Computed values

[PBEsol] lithium lead bromide LiPbBr₃ (space group No. 221): calculated minimum direct energy gap = 1.402 eV
[PBE0@PBE] ordered Mg₀.₅Zn₀.₅Se (space group No. 186), +2.4% biaxial strain in the (0001) plane: calculated minimum direct energy gap = 3.235 eV
[HSE06@PBE] B2NP (space group P-6m2), at 6 GPa: calculated minimum direct energy gap = 0.623 eV
[GW (G₀W₀@PBEsol)] TiSiC₂ (space group No. 156), -1.5% biaxial strain in the (0001) plane: calculated minimum direct energy gap = 1.787 eV
[TASK] calcium titanium tin oxide Ca₂TiSnO₆ (space group No. 87): calculated minimum direct energy gap = 4.139 eV
[HSE06@PBE] ordered CdS₀.₅Se₀.₅ (space group No. 156): calculated minimum direct energy gap = 1.612 eV
[HSE06@PBE] ordered Na₀.₅Li₀.₅S (space group No. 156), +1.5% biaxial strain in the (0001) plane: calculated minimum direct energy gap = 2.360 eV
[HSE06@PBE] SnGeSi2O8 (space group P1), +3% biaxial strain in the (001) plane, other dimensions held: calculated minimum direct energy gap = 4.859 eV
[HSE06@PBE] lanthanum lutetium aluminum oxide LaLuAl₂O₆ (space group No. 164), +0.75% biaxial strain in the (11-20) plane: calculated minimum direct energy gap = 5.464 eV
[r2SCAN] wurtzite ZnO (space group P63mc): calculated minimum direct energy gap = 1.232 eV; vs measured: band gap 3.37 eV (wurtzite, bulk)
[HSE06@PBE] potassium gold sulfide KAu₃S₂ (space group No. 12), on the lattice of RbAu3S2: calculated minimum direct energy gap = 2.313 eV
[HSE06@PBE] CaCd2ZnO4 (space group Pm), +3.6% shear strain between [010] and [001]: calculated minimum direct energy gap = 1.998 eV
[PBE] barium strontium hafnium oxide BaSrHf₂O₆ (space group No. 123), at 3 GPa: calculated minimum direct energy gap = 3.951 eV
[HSE06@PBE] sodium beryllium sulfide Na₂Be₃S₄ (space group No. 187): calculated minimum direct energy gap = 3.462 eV
[PBE] SrPbHf2O6 (space group P4/mmm), on the lattice of SrPbTi2O6: calculated minimum direct energy gap = 3.626 eV
[PBE] strontium calcium titanium oxide Sr₂CaTi₂O₇ (space group No. 107), +1.5% uniaxial strain along [001]: calculated minimum direct energy gap = 2.188 eV
[PBE] ordered Sn₀.₅Si₀.₅O₂ (space group No. 3), -2% biaxial strain in the (001) plane: calculated minimum direct energy gap = 2.639 eV
[HSE06] lithium lanthanum titanium oxide LiLaTi₂O₆ (space group No. 25): calculated minimum direct energy gap = 3.673 eV
[HSE06@PBE] MgCd2ZnO4 (space group Pm), +5.4% shear strain between [100] and [010]: calculated minimum direct energy gap = 2.019 eV
[HSE06@PBE] ilmenite-type ZnSnO₃ (space group No. 148), +1% biaxial strain in the (0001) plane: calculated minimum direct energy gap = 3.257 eV; vs measured: unstrained ZnSnO3 (R-3): band gap 3.7 eV (powder, optical absorption)
[PBEsol0] scandium yttrium aluminum nitride Sc₂YAlN₄ (space group No. 123), on the lattice of Sc2InAlN4: calculated minimum direct energy gap = 1.677 eV
[GLLB-SC] ordered W₀.₅Mo₀.₅Se₂ (space group No. 187): calculated minimum direct energy gap = 1.645 eV; vs measured: W0.5Mo0.5Se2 (alloy, P63/mmc): smallest direct gap 1.6 eV (80 K, reflectance)
[HSE06@PBE] sodium lithium tantalum oxide NaLiTa₂O₆ (space group No. 225): calculated minimum direct energy gap = 4.124 eV
[GW (G₀W₀@PBE)] ordered Hf₀.₅Ti₀.₅O₂ (space group No. 115), on the lattice of HfZrO4: calculated minimum direct energy gap = 3.671 eV